Computed values

[Stillinger-Weber (force field)] Zn4Hg2Se3Te3 [P3m1, trigonal]: G_VRH = 22.12 GPa, VRH-averaged elastic modulus E = 59.02 GPa, single-crystal elastic constant C11 = 90.61 GPa, single-crystal elastic constant C12 = 46.40 GPa, single-crystal elastic constant C13 = 41.30 GPa, single-crystal elastic constant C33 = 93.99 GPa
[MACE-MPA-0 (machine-learned potential)] AlW4Zr2Ta [P4/mmm, tetragonal]: G_VRH = 41.69 GPa, VRH-averaged elastic modulus E = 116.3 GPa, single-crystal elastic constant C11 = 255.7 GPa, single-crystal elastic constant C12 = 145.4 GPa, single-crystal elastic constant C13 = 160.3 GPa, single-crystal elastic constant C33 = 220.7 GPa
[PBE+D3(BJ)] GeSSe [P3m1]: G_VRH = 21.77 GPa, VRH-averaged elastic modulus E = 55.21 GPa, single-crystal elastic constant C11 = 125.5 GPa, single-crystal elastic constant C12 = 44.35 GPa, single-crystal elastic constant C13 = 16.83 GPa, single-crystal elastic constant C33 = 33.73 GPa
[SevenNet-l3i5 (machine-learned potential)] Zn3Ga2O6 [R3m]: G_VRH = 44.71 GPa, VRH-averaged elastic modulus E = 122.4 GPa, single-crystal elastic constant C11 = 217.7 GPa, single-crystal elastic constant C12 = 146.7 GPa, single-crystal elastic constant C13 = 101.8 GPa, single-crystal elastic constant C33 = 262.1 GPa
[PET-OMat-S (machine-learned potential)] B2AlSb3 [I-4m2, tetragonal]: G_VRH = 32.91 GPa, VRH-averaged elastic modulus E = 85.87 GPa, single-crystal elastic constant C11 = 130.2 GPa, single-crystal elastic constant C12 = 32.34 GPa, single-crystal elastic constant C13 = 53.57 GPa, single-crystal elastic constant C33 = 120.2 GPa
[DFT-PBEsol] Al4PAsSb2 [P3m1]: G_VRH = 32.51 GPa, VRH-averaged elastic modulus E = 83.26 GPa, single-crystal elastic constant C11 = 110.4 GPa, single-crystal elastic constant C12 = 42.45 GPa, single-crystal elastic constant C13 = 33.17 GPa
[Stillinger-Weber (force field)] Hg5CdTe6 [P31m, trigonal]: G_VRH = 15.28 GPa, VRH-averaged elastic modulus E = 40.91 GPa, single-crystal elastic constant C11 = 63.89 GPa, single-crystal elastic constant C12 = 33.15 GPa, single-crystal elastic constant C13 = 30.03 GPa, single-crystal elastic constant C33 = 67.02 GPa
[DFT (LDA)] Hg4SeS3 [P-43m, cubic] (remark: doubtful): G_VRH = 14.25 GPa, VRH-averaged elastic modulus E = 39.74 GPa, single-crystal elastic constant C11 = 72.37 GPa, single-crystal elastic constant C12 = 58.21 GPa, single-crystal elastic constant C44 = 22.68 GPa, Poisson's ratio (Voigt–Reuss–Hill average) = 0.395
[MACE-MPA-0 (machine-learned potential)] PtGe4 [P4/nbm, tetragonal]: G_VRH = 23.05 GPa, VRH-averaged elastic modulus E = 63.09 GPa, single-crystal elastic constant C11 = 108.7 GPa, single-crystal elastic constant C12 = 59.84 GPa, single-crystal elastic constant C13 = 71.76 GPa, single-crystal elastic constant C33 = 96.74 GPa
[DFT-PBEsol] rock salt SnS: G_VRH = 33.42 GPa, VRH-averaged elastic modulus E = 84.96 GPa, Poisson's ratio (Voigt–Reuss–Hill average) = 0.271, v_L (polycrystal) = 4.484 km/s, polycrystalline shear wave velocity = 2.513 km/s, θ_D from elastic constants = 290.1 K [experiment: SnS (Pnma): shear modulus 14.5 GPa (ultrasonic pulse echo), Young's modulus 39.6 GPa (ultrasonic pulse echo), Poisson's ratio 0.251 (polycrystal, 97% dense, ultrasonic longitudinal and transverse speeds), longitudinal speed of sound 3715 m/s (ultrasonic pulse echo), transverse speed of sound 1701 m/s (ultrasonic pulse echo), Debye temperature 198 K (from elastic constants, ultrasonic pulse echo)]
[SevenNet-l3i5+D3(BJ) (machine-learned potential)] Hf2CdMgO6 [R3, rhombohedral]: G_VRH = 56.99 GPa, VRH-averaged elastic modulus E = 151.1 GPa, single-crystal elastic constant C11 = 274.1 GPa, single-crystal elastic constant C12 = 145.3 GPa, single-crystal elastic constant C13 = 84.38 GPa, single-crystal elastic constant C33 = 179.5 GPa
[SevenNet-0 (machine-learned potential)] AlSc3O6 [R3, rhombohedral]: G_VRH = 84.65 GPa, VRH-averaged elastic modulus E = 219.7 GPa, single-crystal elastic constant C11 = 316.3 GPa, single-crystal elastic constant C12 = 148.9 GPa, single-crystal elastic constant C13 = 115.8 GPa, single-crystal elastic constant C33 = 255.3 GPa
[SevenNet-l3i5 (machine-learned potential)] InAlO3 [R-3c]: G_VRH = 60.86 GPa, VRH-averaged elastic modulus E = 163.2 GPa, single-crystal elastic constant C11 = 289.9 GPa, single-crystal elastic constant C12 = 224.2 GPa, single-crystal elastic constant C13 = 69.58 GPa, single-crystal elastic constant C33 = 270.7 GPa
[non-SCC DFTB (tight binding)] orthorhombic tridymite (SiO2) [C2221, orthorhombic]: G_VRH = 27.78 GPa, VRH-averaged elastic modulus E = 56.14 GPa [experiment: SiO2 (amorphous, fused quartz): shear modulus 31.2 GPa (298 K), Young's modulus 73.1 GPa]
[PET-OMat-S (machine-learned potential)] SnTaS8 [P422, tetragonal]: G_VRH = 24.06 GPa, VRH-averaged elastic modulus E = 60.60 GPa, single-crystal elastic constant C11 = 86.30 GPa, single-crystal elastic constant C12 = 38.64 GPa, single-crystal elastic constant C13 = 13.41 GPa, single-crystal elastic constant C33 = 78.90 GPa
[PET-MAD-S 1.6 (machine-learned potential)] AlCu2Ag [R-3m, rhombohedral]: G_VRH = 33.48 GPa, VRH-averaged elastic modulus E = 92.05 GPa, single-crystal elastic constant C11 = 220.6 GPa, single-crystal elastic constant C12 = 88.32 GPa, single-crystal elastic constant C13 = 62.10 GPa, single-crystal elastic constant C33 = 236.9 GPa
[Stillinger-Weber (force field)] Hg6S3Te2Se [P31m]: G_VRH = 17.70 GPa, VRH-averaged elastic modulus E = 47.90 GPa, single-crystal elastic constant C11 = 77.05 GPa, single-crystal elastic constant C12 = 44.57 GPa, single-crystal elastic constant C13 = 39.96 GPa, single-crystal elastic constant C33 = 86.29 GPa
[PET-OMAD-S (machine-learned potential)] VWN2 [Pmm2, orthorhombic]: G_VRH = 183.1 GPa, VRH-averaged elastic modulus E = 465.1 GPa, Poisson's ratio (Voigt–Reuss–Hill average) = 0.270, v_L (polycrystal) = 7.031 km/s, polycrystalline shear wave velocity = 3.946 km/s, θ_D from elastic constants = 622.2 K
[MACE-MPA-0 (machine-learned potential)] TiAl2BaO6 [P4/mmm, tetragonal]: G_VRH = 81.08 GPa, VRH-averaged elastic modulus E = 210.1 GPa, single-crystal elastic constant C11 = 279.5 GPa, single-crystal elastic constant C12 = 154.0 GPa, single-crystal elastic constant C13 = 96.05 GPa, single-crystal elastic constant C33 = 292.3 GPa
[PET-MAD-S 1.6 (machine-learned potential)] Ga3PAs2 [Imm2, orthorhombic], cell parameters taken from In3PAs2: G_VRH = 32.09 GPa, VRH-averaged elastic modulus E = 67.02 GPa, Poisson's ratio (Voigt–Reuss–Hill average) = 0.044, v_L (polycrystal) = 4.139 km/s, polycrystalline shear wave velocity = 2.858 km/s, θ_D from elastic constants = 306.8 K
[DFT-PBEsol] RbGeI3 [Pm-3m]: G_VRH = 11.87 GPa, VRH-averaged elastic modulus E = 30.01 GPa, single-crystal elastic constant C11 = 50.19 GPa, single-crystal elastic constant C12 = 6.79 GPa, single-crystal elastic constant C44 = 7.73 GPa
[PET-OMAD-S (machine-learned potential)] Zn6S3SeTe2 [P3m1, trigonal]: G_VRH = 27.22 GPa, VRH-averaged elastic modulus E = 71.13 GPa, single-crystal elastic constant C11 = 99.73 GPa, single-crystal elastic constant C12 = 45.32 GPa, single-crystal elastic constant C13 = 34.31 GPa, single-crystal elastic constant C33 = 125.1 GPa
[PET-OMAD-S (machine-learned potential)] YAlGaN3 [P3m1]: G_VRH = 71.99 GPa, VRH-averaged elastic modulus E = 192.9 GPa, single-crystal elastic constant C11 = 355.8 GPa, single-crystal elastic constant C12 = 152.9 GPa, single-crystal elastic constant C13 = 90.19 GPa, single-crystal elastic constant C33 = 424.5 GPa
[SevenNet-0 (machine-learned potential)] YSc4N5 [Immm, orthorhombic]: G_VRH = 103.7 GPa, VRH-averaged elastic modulus E = 264.4 GPa, Poisson's ratio (Voigt–Reuss–Hill average) = 0.275, v_L (polycrystal) = 8.512 km/s, polycrystalline shear wave velocity = 4.742 km/s, θ_D from elastic constants = 682.9 K
[PET-OMat-S (machine-learned potential)] FeRuCe2Si2 [P-4m2, tetragonal]: G_VRH = 32.83 GPa, VRH-averaged elastic modulus E = 86.24 GPa, single-crystal elastic constant C11 = 158.6 GPa, single-crystal elastic constant C12 = 64.53 GPa, single-crystal elastic constant C13 = 42.74 GPa, single-crystal elastic constant C33 = 101.1 GPa
[PET-OMat-S (machine-learned potential)] PtTi2ZrSi4 [Pm, monoclinic]: G_VRH = 52.28 GPa, VRH-averaged elastic modulus E = 136.9 GPa
[DFT-r2SCAN] rhombohedral NbKO3: G_VRH = 43.20 GPa, VRH-averaged elastic modulus E = 116.2 GPa, Poisson's ratio (Voigt–Reuss–Hill average) = 0.345, v_L (polycrystal) = 6.299 km/s, polycrystalline shear wave velocity = 3.067 km/s, θ_D from elastic constants = 436.1 K
[DFT-PBE] GaInPAs [R3m, rhombohedral], cell parameters taken from InGaPSb: G_VRH = 30.14 GPa, VRH-averaged elastic modulus E = 69.26 GPa, single-crystal elastic constant C11 = 75.97 GPa, single-crystal elastic constant C12 = 13.39 GPa, single-crystal elastic constant C13 = 8.41 GPa, single-crystal elastic constant C33 = 83.50 GPa
[DFT-PBEsol] ScInO3 [Cm]: G_VRH = 42.97 GPa, VRH-averaged elastic modulus E = 117.2 GPa, Poisson's ratio (Voigt–Reuss–Hill average) = 0.364, v_L (polycrystal) = 6.032 km/s, polycrystalline shear wave velocity = 2.789 km/s
[DFT-r2SCAN] InSc5N6 [P4/mmm, tetragonal]: G_VRH = 151.2 GPa, VRH-averaged elastic modulus E = 363.0 GPa, single-crystal elastic constant C11 = 426.8 GPa, single-crystal elastic constant C12 = 80.24 GPa, single-crystal elastic constant C13 = 111.8 GPa
[SevenNet-0 (machine-learned potential)] CGe4Si7 [Cm, monoclinic]: G_VRH = 31.78 GPa, VRH-averaged elastic modulus E = 83.64 GPa, Poisson's ratio (Voigt–Reuss–Hill average) = 0.316, Vickers hardness predicted by an empirical model = 4.799 GPa, v_L (polycrystal) = 5.763 km/s, polycrystalline shear wave velocity = 2.989 km/s
[SevenNet-0 (machine-learned potential)] Zn2Cd3MgO6 [P3m1, trigonal]: G_VRH = 25.01 GPa, VRH-averaged elastic modulus E = 69.42 GPa, single-crystal elastic constant C11 = 134.8 GPa, single-crystal elastic constant C12 = 82.68 GPa, single-crystal elastic constant C13 = 82.65 GPa, single-crystal elastic constant C33 = 166.7 GPa